First-principles data

formula & symmetry & system & theory & remark & highest zone-center phonon frequency [cm⁻¹] & expt. \\
\hline
tetragonal As2W & I4/mmm, tetragonal & - & PBE+D3(BJ) & without LO-TO splitting & 210 & - \\
Pb2SeTe & R-3m & +0.5% biaxial strain in the (0001) plane & DFT-PBE & without LO-TO splitting & 117 & - \\
hexagonal MoP & - & (0001) plane strained biaxially by -1.6% & PET-MAD-S 1.6 (machine-learned potential) & without LO-TO splitting & 371 & unstrained MoP (P-6m2): highest zone-centre phonon = 409 cm⁻¹ (single crystal, Raman at room temperature) \\
tetragonal AsInN2 & P-4m2, tetragonal & - & PET-OMAD-S (machine-learned potential) & without LO-TO splitting & 474 & - \\
CaCl2 & R-3m & - & rev-vdW-DF2 & without LO-TO splitting & 233 & - \\
Al4P2AsSb & Cm & - & GFN1-xTB (tight binding) & without LO-TO splitting & 426 & - \\
SnSiO4 & F-43m & - & MACE-MPA-0+D3(BJ) (machine-learned potential) & without LO-TO splitting & 1045 & - \\
AgCuSe & Cmcm & - & PBEsol+U & without LO-TO splitting & 229 & - \\
orthorhombic Fe2MnNi4Pt & Pmm2, orthorhombic & - & PET-OMat-S (machine-learned potential) & not the ground state; without LO-TO splitting & 271 & - \\
cubic antiperovskite Ca3OSn & - & - & DFT-PBEsol & without LO-TO splitting & 298 & - \\
3R-CuInO2 & - & - & DFT-r2SCAN & without LO-TO splitting & 669 & highest zone-centre phonon = 678 cm⁻¹ (3-layer polytype, powder, Raman) \\
B2 AuMg & - & - & revPBE & without LO-TO splitting & 181 & - \\